First-principles data

DFT-PBEsol run on TiSn2 (space group I4/mcm, No. 140) finished: volumetric mass density = 7.348 g/cm^3, mean nearest-neighbour (NN) spacing = 2.836 Å, cell parameter a = 6.904 Å, ⟨dNN⟩ (Ti site, 10-fold coordination) = 2.862 Å
DFT-PBEsol run on SrMnO3 (space group C2221) (remark: not the ground state) finished: volumetric mass density = 5.474 g/cm^3, mean nearest-neighbour (NN) spacing = 1.994 Å, cell parameter a = 5.436 Å, b-axis length = 9.376 Å, unit cell dimension c = 9.073 Å, shortest interatomic distance involving Mn = 1.848 Å; vs experiment: a = 5.444, b = 9.421, c = 9.063 Å (4-layer polytype, powder, 100 K, combined neutron and synchrotron X-ray Rietveld refinement, on the paper's own axes)
DFT-PBE run on Cd3Ga (space group R-3m) finished: volumetric mass density = 7.732 g/cm^3, ⟨dNN⟩ (Ga site, 12-fold coordination) = 3.122 Å
DFT-PBE run on YMn2Ge2C (space group P4/mmm, No. 123) finished: volumetric mass density = 7.062 g/cm^3, mean nearest-neighbour (NN) spacing = 2.254 Å, cell parameter a = 3.919 Å, unit cell dimension c = 5.452 Å, ⟨dNN⟩ (Y site, 18-fold coordination) = 3.142 Å